First-principles data

Within MS2, Ta2V3Si (space group P63/mmc) (remark: doubtful: it includes the strain energy of another functional's geometry) is found to have an enthalpy of formation of -0.31 eV/atom.
Within TPSS, marcasite-type RuSb2 (biaxially strained by +1% in the (001) plane) is found to have an atomic volume of 21.7 Å³ per atom. In the lab, unstrained RuSb2 (Pnnm) shows a volume of 21.05 Å³/atom (diffraction).